| formula | space group | theory | result | measured |
|---|---|---|---|---|
| CaAg3 | Pm-3m, No. 221 | PW91 | mean density of states in a window of roughly ±0.4 eV centred on EF 0.442 states/eV per atom | - |
| V | Im-3m | PBEsol | mean density of states in a window of roughly ±0.4 eV centred on EF 1.559 states/eV per atom | - |
| BeCu | R-3m, No. 166 | PBEsol | mean density of states in a window of roughly ±0.4 eV centred on EF 0.247 states/eV per atom; isotropic shear modulus μ (Hill approximation) 75.76 GPa; Hill-averaged Young's modulus 195.5 GPa; single-crystal elastic constant C11 297.2 GPa; single-crystal elastic constant C12 100.4 GPa; single-crystal elastic constant C13 67.09 GPa | - |
| Mg3PbSe4 | Pm-3m | SCAN | mean density of states in a window of roughly ±0.4 eV centred on EF 0.025 states/eV per atom; energy of mixing ΔE_mix (reference states: PbSe and MgSe, both in space group Fm-3m) 126.3 meV atom⁻¹ | - |
| hexagonal close-packed sodium | - | MS2 | mean density of states in a window of roughly ±0.4 eV centred on EF 0.456 states/eV per atom | - |
| ordered Hf0.25Zr0.75C | Pm-3m, No. 221 | PBE | mean density of states in a window of roughly ±0.4 eV centred on EF 0.155 states/eV per atom; energy of mixing ΔE_mix (reference states: ZrC and HfC, both in space group Fm-3m) 1.293 meV atom⁻¹ | - |
| antiperovskite Ti3InC | - | PBEsol | mean density of states in a window of roughly ±0.4 eV centred on EF 0.709 states/eV per atom; isotropic shear modulus μ (Hill approximation) 100.4 GPa; Hill-averaged Young's modulus 249.1 GPa; single-crystal elastic constant C11 322.0 GPa; single-crystal elastic constant C12 79.05 GPa; single-crystal elastic constant C44 88.40 GPa | - |
| CaPb | P4/mmm | r2SCAN | mean density of states in a window of roughly ±0.4 eV centred on EF 0.387 states/eV per atom | - |
| CdPb | P4/mmm, No. 123 | LDA | mean density of states in a window of roughly ±0.4 eV centred on EF 0.425 states/eV per atom | - |
| MgLu | R-3m, No. 166 | LDA | mean density of states in a window of roughly ±0.4 eV centred on EF 0.966 states/eV per atom | - |
| ScAlRh2 | P4/mmm | PBEsol | mean density of states in a window of roughly ±0.4 eV centred on EF 0.224 states/eV per atom; isotropic shear modulus μ (Hill approximation) 84.59 GPa; Hill-averaged Young's modulus 219.5 GPa; highest Γ-point phonon frequency of the simulation cell 317.1 cm^-1; isotropic Poisson ratio (VRH) 0.297; longitudinal sound speed in the polycrystalline material 6.086 km/s | - |
| AgRh | P4/mmm, No. 123 | PBE | mean density of states in a window of roughly ±0.4 eV centred on EF 1.265 states/eV per atom; DOS spin polarization near EF -24.82 %; highest spin magnetic moment among all atomic sites 0.603 μB | - |
| ordered Hf0.25Ti0.75 | Pm-3m, No. 221 | LAK | mean density of states in a window of roughly ±0.4 eV centred on EF 1.466 states/eV per atom; enthalpy of mixing ΔH_mix with respect to pure Fm-3m hafnium and Fm-3m titanium 26.19 meV atom⁻¹ | - |
| gold diantimonide | Pa-3, No. 205 | LDA | mean density of states in a window of roughly ±0.4 eV centred on EF 0.405 states/eV per atom | - |
| Ag | Fm-3m | LAK | mean density of states in a window of roughly ±0.4 eV centred on EF 0.295 states/eV per atom | - |
| B2 nickel monoaluminide | Pm-3m, No. 221 | PBEsol | mean density of states in a window of roughly ±0.4 eV centred on EF 0.425 states/eV per atom; isotropic shear modulus μ (Hill approximation) 79.21 GPa; Hill-averaged Young's modulus 206.2 GPa; single-crystal elastic constant C11 224.1 GPa; single-crystal elastic constant C12 147.5 GPa; single-crystal elastic constant C44 128.3 GPa | shear modulus = 71.5 GPa (polycrystal, 295 K), Young's modulus = 206 GPa (B2), C11 = 204.6 GPa (single crystal), C12 = 135.4 GPa (single crystal), C44 = 112.1 GPa (single crystal) |